Calculated properties

Sn₂GeGa₅ [P3m1, trigonal] / optB88-vdW / density of states within about 0.2 eV of the Fermi level: 0.444 states/eV per atom
Heusler FeCo₂Si / r²SCAN (remark: doubtful) / density of states within about 0.2 eV of the Fermi level: 0.188 states/eV per atom / spin polarisation near the Fermi level: 50.50 %
LiNbO₃ [C2/m, monoclinic], uniaxial strain ε = +0.5% along [010] / CHGNet 0.3.0+D3(BJ) (machine-learned potential) / volume: 11.9 Å³ per atom [experimental value: unstrained LiNbO3 (R3c): volume = 10.55 Å³/atom (diffraction)]
Cs₂CdPbBr₆ [Fm3̄m, cubic], +1% isotropic strain within the (001) plane / PBE+D3(BJ) / volume: 38.4 Å³ per atom
VNbMo₂O₁₀ [P4mm, tetragonal], applied [001]–[100] shear of +2.4% / GGA-PBE / mean distance to the nearest neighbour: 1.762 Å / shortest distance from Mo to its first shell of neighbours: 1.783 Å / longest distance from Mo to its first shell of neighbours: 1.801 Å
Mn₆InGaC₂ [P4/mmm, tetragonal] / r²SCAN / density of states within about 0.2 eV of the Fermi level: 0.545 states/eV per atom / spin polarisation near the Fermi level: -23.80 % / largest spin moment on one atom: 3.212 μB
CdHgSTe [P3m1, trigonal], +1% uniaxial deformation along [0001], cell otherwise fixed / Stillinger-Weber (force field) / lowest optical phonon at the zone centre (negative if imaginary): 55.58 cm⁻¹
wurtzite CdS [P63mc], +1% biaxial strain in the (0001) plane / CHGNet 0.3.0+D3(BJ) (machine-learned potential) / volume: 25.6 Å³ per atom [experimental value: unstrained CdS (P63mc): volume = 25.12 Å³/atom (diffraction)]
PdRhCo4Pt2 [P2/m] / MACE-MPA-0 (machine-learned potential) / lowest optical phonon at the zone centre (negative if imaginary): 22.25 cm⁻¹
KScSn₂O₆ [Amm2, orthorhombic] / GGA-PBEsol / mean electron mass: 0.23 electron masses
CuCo3PtNi3 [P-4m2] / vdW-DF-cx / volume: 11.2 Å³ per atom
HfPtSe₄ [P2/m, monoclinic] / SevenNet-0+D3(BJ) (machine-learned potential) / shear modulus (Hill average): 13.53 GPa / Young's modulus (Hill average): 37.37 GPa
NbFeCoSi [F4̄3m, cubic], uniaxial strain ε = +1.5% along [110] / CHGNet 0.3.0 (machine-learned potential) / volume: 12.6 Å³ per atom
HfTiO₄ [Pmmm, orthorhombic], +1% isotropic strain within the (001) plane / r²SCAN (remark: doubtful) / energy relative to the unstrained cell: 4.009 meV/atom
VS₂, ultrathin sheet / GGA-PBE / ionization potential: 5.94 eV
LiAlPI [R3m, rhombohedral] / PET-OMAD-S (machine-learned potential) / energy of formation: -0.17 eV per atom
MoSe2, sheet / SevenNet-0+D3(BJ) (machine-learned potential) / lowest optical phonon at the zone centre (negative if imaginary): 125.8 cm⁻¹
Pb8Se7Te [C2/m], +2% biaxial strain in the (100) plane / HSEsol / calculated band gap: 0.57 eV
BaSrPt₁₀ [P6/mmm, hexagonal], +2% isotropic strain within the (0001) plane / GGA-PBE / calculated band gap: 0.00 eV
LaB₆ [Pm3̄m, cubic], 2.5 GPa / r²SCAN+D3(BJ) / volume: 10.0 Å³ per atom [experimental value: LaB6 (Pm-3m) at ambient pressure: volume = 10.26 Å³/atom (diffraction)]
Si₂CGe [I4̄2d, tetragonal], (001)-plane biaxial strain: +2%, cell clamped out of plane / r²SCAN (remark: doubtful) / energy relative to the unstrained cell: 11.35 meV/atom
D022-TiGa₃ [I4/mmm, tetragonal], +0.8% isotropic strain within the (100) plane / PET-OMat-S (machine-learned potential) / volume: 16.1 Å³ per atom [experimental value: unstrained TiGa3 (I4/mmm): volume = 15.75 Å³/atom (diffraction)]
In₃AlN₂Sb₂ [Pmm2, orthorhombic] / GGA-PBEsol / calculated band gap: 0.00 eV
PtSnNb₂Se₈ [P3m1, trigonal], keeping the PtSnV₂Se₈ lattice / rev-vdW-DF2 / density of states within about 0.4 eV of the Fermi level: 0.401 states/eV per atom